First-principles data

[DFT-PBEsol] rhombohedral DyOF in R-3m, (0001) face, d_slab = 12.6 Å: avg. NN distance r_NN = 2.299 angstrom, geometric slab thickness excluding atomic radii = 10.86 angstrom, shortest interatomic distance d_min = 2.250 angstrom
[rVV10] PtNiCuRu in Imm2 (remark: doubtful: it includes the strain energy of another functional's geometry): E_f = 0.17 eV atom⁻¹
[DFT-r2SCAN] tetragonal AlZn in P4/nmm, (100) face, d_slab = 9.8 Å (remark: doubtful): electron work function = 4.17 eV
[DFT-HSE06] BeSe2 in Pa-3: density = 5.417 g/cm^3, avg. NN distance r_NN = 2.384 angstrom, a-axis lattice constant = 5.894 angstrom, average distance from Se to the nearest atom = 2.345 angstrom
[DFT-PBEsol] orthorhombic La5Si2Te in Fmmm, neutral Te vacancy, 32-atom simulation cell, with respect to the elemental phases: E_form = 4.05 eV
[DFT (LDA)] NaTl2MnCl6 in I4/m, neutral Cl vacancy (next to 1 Mn), 30-atom cell: total magnetic moment per cell = 13 μ_B, highest spin magnetic moment among all atomic sites = 4.415 μ_B
[vdW-DF3-opt2] orthorhombic BaRbBr3 in Pmmn, (100) face, d_slab = 7.3 Å: electron affinity (EA) = 2.11 eV
[DFT-HSE06] orthorhombic Cu3ZrHf in Cmcm, (010) face, d_slab = 12.6 Å (remark: doubtful: it includes the strain energy of another functional's geometry): γ_surf = 1.86 J/m2
[DFT-PBEsol] Sc4AsTe3 in Cmmm, P substituting for As, 1 in 4: substitution energy = -0.44 eV
[DFT-HSE06] orthorhombic Ag2S in P2_12_12_1, (001) face, d_slab = 10.6 Å: calculated E_g^dir = 0.935 eV; vs experimental value: bulk Ag2S (monoclinic phase I (distorted anti-PbCl2 type), P21/c): band gap 0.9 eV (synchrotron IR transmission)
[TM] Mg2LaNbN4 in Pmn21, Ba substituting for La, 1 in 4: total magnetic moment per cell = 1 μ_B, highest spin magnetic moment among all atomic sites = 0.175 μ_B
[DFT-r2SCAN] Cs2AgIrCl6 in Fm-3m, neutral Cu interstitial, 30-atom cell: calculated largest energy gap near the Fermi level = 0.812 eV, calculated gap between the highest occupied and lowest unoccupied levels = 0.000 eV
[HISS] CeGaO3 in Pnma: highest spin magnetic moment among all atomic sites = 0.944 μ_B
[HSEsol+SOC] monoclinic BiLuO4 in C2/c, (010) face, d_slab = 10.9 Å: calculated band-gap energy = 2.49 eV
[DFT-PBEsol] orthorhombic TaTi2Ge6 in C222: electronic density of states near the Fermi level (within about 0.4 eV) = 0.345 states/eV per atom
[SevenNet-0 (machine-learned potential)] rhombohedral Al2Ti4HfC3 in R-3m, neutral Al-on-C antisite defect (next to 6 Ti), 40-atom simulation cell, with respect to the elemental phases: E_form = 5.12 eV